When Ta3SbO10 (No. 25) is calculated with GGA-PBE, the mean electron mass is 0.60 electron masses.

When AlNbO4 (aluminum niobate) (No. 115) (at 20 GPa) is calculated with MS2 (remark: doubtful), the mean electron mass is 0.73 electron masses.

When Sn2HfZrO6 (No. 123) is calculated with LDA (remark: doubtful), the mean electron mass is 0.24 electron masses.

When wurtzite magnesium telluride (No. 186) (+1.5% biaxial strain in the (0001) plane) is calculated with GGA-PBEsol, the mean electron mass is 0.16 electron masses.

We ran mBJ on GeSi2O6 (No. 21) and found that its mean electron mass is 0.64 electron masses.

We ran GGA-PBE on zircon lutetium orthovanadate (+4.5% uniaxial strain along [001]) and found that its mean electron mass is 1.19 electron masses.

We ran GGA-PBEsol on LiNbS3 (R-3) (+1.5% uniaxial strain along [1-100], other dimensions held) (remark: doubtful) and found that its mean electron mass is 0.88 electron masses.

When CdZnS2 (Ima2) (-3% biaxial strain in the (100) plane) is calculated with r2SCAN+rVV10, the mean electron mass is 0.17 electron masses.

When SnGeSi2O8 (No. 6) (-0.75% biaxial strain in the (001) plane) is calculated with r2SCAN+D3(BJ)-ATM, the mean electron mass is 0.38 electron masses.

We ran PBE+SOC on KF (potassium fluoride) (No. 225) and found that its mean electron mass is 0.54 electron masses.

When ordered Al0.25Ga0.75N (No. 7) is calculated with GLLB-SC, the mean electron mass is 0.22 electron masses.

We ran LDA on Ga2AlB3N6 (No. 38) and found that its mean electron mass is 0.71 electron masses.

We ran PBE+D3 on Ag3PO3 (R3c) and found that its mean electron mass is 0.52 electron masses.

We ran WC on Pb2ZrTiO6 (PZT 50/50) (No. 160) and found that its mean electron mass is 1.18 electron masses.

When Ga2TiO5 (No. 15) (+1.6% uniaxial strain along [010], other dimensions held) is calculated with optB88-vdW, the mean electron mass is 1.17 electron masses.

We ran r²SCAN on MgSnSe2 (No. 129) and found that its mean electron mass is 0.50 electron masses.

When ScTlS2 (No. 194) is calculated with r²SCAN (remark: doubtful), the mean electron mass is 1.28 electron masses.

When As2SiTeO8 (No. 6) is calculated with WC, the mean electron mass is 0.83 electron masses.

When As2S3 (P-1) (-2.25% uniaxial strain along [100]) is calculated with PBE+D3(BJ), the mean electron mass is 0.75 electron masses.

We ran GGA-PBEsol on PbAl2HfO6 (No. 155) and found that its mean electron mass is 0.86 electron masses.

We ran GGA-PBEsol on Sn4Se5S3 (Cm) (-1% biaxial strain in the (010) plane) (remark: doubtful: the gap is so narrow that the bands may be inverted) and found that its mean electron mass is 0.32 electron masses.

We ran LAK on ZrSnO4 (No. 5) (+1% biaxial strain in the (001) plane) and found that its mean electron mass is 0.68 electron masses.

When Pb2ZrSnO6 (No. 123) is calculated with PW91, the mean electron mass is 0.29 electron masses.

When ScNbO4 (scandium niobate) (No. 115) is calculated with r²SCAN (remark: doubtful), the mean electron mass is 0.68 electron masses.

When unstrained CdGa2Se4 (I-4) is measured, the electron mass is 0.14 m_e (single crystal, 13 K, analysis of measured exciton spectra). We ran GLLB-SC on defect chalcopyrite cadmium gallium selenide (+2% biaxial strain in the (110) plane, other dimensions held) and found that its mean electron mass is 0.17 electron masses.

We ran GGA-PBE on Cs2LiPb3I9 (No. 164) and found that its mean electron mass is 0.19 electron masses.

We ran r²SCAN on Mg2Zn3O5 (Imm2) (+3% biaxial strain in the (010) plane, other dimensions held) and found that its mean electron mass is 0.26 electron masses.

When AsNbO4 (No. 33) (+2.4% uniaxial strain along [001], other dimensions held) is calculated with GGA-PBE, the mean electron mass is 2.66 electron masses.

We ran r²SCAN on a 2D slab of ordered ZrS1.5Se0.5 (remark: doubtful) and found that its mean electron mass is 5.66 electron masses.

We ran optB86b-vdW on a 2D slab of ordered Hf0.5Ti0.5S2 (remark: doubtful) and found that its mean electron mass is 0.41 electron masses.

When Sr2TiSnO6 (P4/mmm) is calculated with GGA-PBEsol (remark: doubtful), the mean electron mass is 0.64 electron masses.

When ordered In0.5Al1.5O3 (No. 148) is calculated with GGA-PBEsol, the mean electron mass is 0.36 electron masses.